Simulation summary

HSE06 gives SnWO5 (Pm, No. 6) (-0.8% (001) biaxial strain) a calculated minimum direct band gap of 2.439 eV.
HSEsol predicts that ZnSiN2 (P3m1, No. 156) has a calculated minimum direct band gap of 1.857 eV.
LAK gives Li2GeTeO6 (R3, No. 146) (+2% (0001) biaxial strain) a calculated minimum direct band gap of 2.663 eV. When unstrained Li2GeTeO6 (R3) is measured, the band gap is 4.65 eV (powder, diffuse reflectance).
HSE06@PBE predicts that CdZn2O3 (I-4m2, No. 119) has a calculated minimum direct band gap of 1.731 eV.
HSE06 predicts that Sr2TiSnO6 (I4/m, No. 87) has a calculated minimum direct band gap of 4.740 eV.
HSE06@PBE predicts that a two-dimensional crystal of InSe has a calculated minimum direct band gap of 2.873 eV.
GW (G0W0@PBE) gives AlScO3 (P3m1) (at 4.5 GPa) a calculated minimum direct band gap of 5.690 eV.
PBE predicts that GaAl5N6 (P3m1, No. 156) has a calculated minimum direct band gap of 3.563 eV.